{"compound": "Sn2S3Se", "space_group": "Cm", "system": "-1.5% biaxial strain in the (100) plane", "method": "PBE+D3", "calculated VBM–CBM gap [eV]": 0.95}
{"compound": "karrooite (MgTi2O5)", "space_group": "Cmcm", "method": "DFT-r2SCAN", "unit cell dimension a [Å]": 3.738, "b lattice parameter [Å]": 9.729, "cell length c [Å]": 10.00, "theoretical density [g/cm^3]": 3.652, "average nearest-neighbor distance [Å]": 1.891, "experiment": "a = 3.739, b = 9.719, c = 10.016 Å (powder XRD, on the paper's own axes), density 3.66 g/cm³"}